Calculated properties

With TASK, we obtain for anti-K2NiF4-type Ca4Bi2O a calculated band gap E_g of 1.91 eV. Calculations on tetragonal Li2GeBr4 (space group I4/mmm) with LDA yield a calculated band gap E_g of 1.03 eV. With HSE, we obtain for ZrNbSe3Te (space group Pm) (-3% biaxial strain in the (001) plane) a calculated band gap E_g of 0.00 eV. Calculations on orthorhombic RhAlCu2 (space group Pmm2) with optB88-vdW yield a calculated band gap E_g of 0.00 eV. Calculations on rhombohedral ZrTiV3Co (space group R3m) with HSE03 yield a calculated band gap E_g of 0.00 eV. Calculations on hexagonal TaNi7 (space group P-6m2) with AM05 yield a calculated band gap E_g of 0.00 eV. Calculations on rhombohedral CoIn2TiO6 (space group R3) with GGA-PBEsol yield a calculated band gap E_g of 0.25 eV. Calculations on monoclinic Cu2CdGeSe3Te (space group Cm) with HSE yield a calculated band gap E_g of 0.77 eV. With HISS, we obtain for TiW4 (space group I4/m) a calculated band gap E_g of 0.00 eV. Calculations on tetragonal Y2RePt3Si4 (space group P-4m2) with HSE yield a calculated band gap E_g of 0.00 eV. Calculations on monoclinic In2AlN3 (space group Cm) with HSE06@PBE yield a calculated band gap E_g of 1.56 eV. Calculations on rhombohedral Pb3GeSe4 (space group R-3m) with mBEEF yield a calculated band gap E_g of 0.53 eV. Calculations on orthorhombic strontium hafnate (SrHfO3) (space group Cmcm) (under uniaxial strain of -1% in the [100] direction) with GGA-PBEsol yield a calculated band gap E_g of 3.50 eV. Experiment gives unstrained SrHfO3 (cubic perovskite, Pm-3m) a band gap of 6.1 eV. Calculations on monoclinic Ag2CdSnSTe3 (space group Cc) with HSE yield a calculated band gap E_g of 0.62 eV. Calculations on Ba4Rh2Au2CN (space group I4/mmm) with r2SCAN+SOC yield a calculated band gap E_g of 0.00 eV. Calculations on orthorhombic Cs2TlPO4 (space group Imm2) with HSE yield a calculated band gap E_g of 4.82 eV. With DD-r2SCANH, we obtain for triclinic SnC2N2S2 (space group P-1) a calculated band gap E_g of 3.73 eV. In experiments on SnC2N2S2 (P-1), the optical gap is 3.37 eV (powder, diffuse reflectance). Calculations on orthorhombic ordered Hf1.5Zr0.5P2O (space group Amm2) with N12-SX yield a calculated band gap E_g of 0.00 eV. With HSE, we obtain for tetragonal RhPdIn2 (space group P4/mmm) (ordering with P4/mmm symmetry, 33% of pairs unlike) a calculated band gap E_g of 0.00 eV. With rVV10, we obtain for monoclinic C6H10S2 (space group P2_1/c) (under biaxial strain of +1.5% in the (001) plane) a calculated band gap E_g of 3.11 eV. With HSE, we obtain for rhombohedral Al6C3N2 (space group R-3m) (under uniaxial strain of +0.5% in the [1-100] direction) a calculated band gap E_g of 0.32 eV. With HSE06+D3(BJ), we obtain for MgGeO2 (space group I4mm) a calculated band gap E_g of 2.58 eV. With revTPSS, we obtain for Pu (space group Fddd) (+2.4% biaxial strain in the (010) plane) a calculated band gap E_g of 0.00 eV. Experimentally, unstrained Pu (γ, orthorhombic, Fddd) has a band gap of 0 eV (metallic, no gap). With r²SCAN, we obtain for tetragonal Mn3AuN (space group P-4m2) a calculated band gap E_g of 0.00 eV. With HISS, we obtain for cubic ReFeRhGe (space group F-43m) a calculated band gap E_g of 0.00 eV. With revPBE0, we obtain for monoclinic ordered In0.2Ga0.8N (space group Cm) a calculated band gap E_g of 2.95 eV. Measurements on In0.2Ga0.8N (alloy, P63mc) find a band gap of 2.4 eV (film, 298 K, n-type, corrected for Fermi energy using interpolated electron mass, resonant Raman scattering). Calculations on rhombohedral AcCd2BiO6 (space group R3) (ordering with R3 symmetry, 62% of pairs unlike) with mTASK yield a calculated band gap E_g of 1.74 eV. With HSE, we obtain for trigonal LaCu3P2 (space group P-3m1) a calculated band gap E_g of 0.00 eV. Calculations on monoclinic C2H3AuClN (space group P2_1/m) (at 1 GPa) with GW (G0W0 from r2SCAN) yield a calculated band gap E_g of 5.29 eV. Calculations on orthorhombic FeCo6Pd (space group Pmm2) with HISS yield a calculated band gap E_g of 0.00 eV. With HSE, we obtain for tetragonal Ca5PdAg4 (space group P4/mmm) (under uniaxial strain of +0.5% in the [100] direction) a calculated band gap E_g of 0.00 eV. With sX-LDA, we obtain for RuAl2 (space group Fddd) a calculated band gap E_g of 0.20 eV. In experiments on RuAl2 (Fddd), the band gap is 0.3 eV (polycrystal, 95% dense, Arrhenius fit of resistivity above 500 K).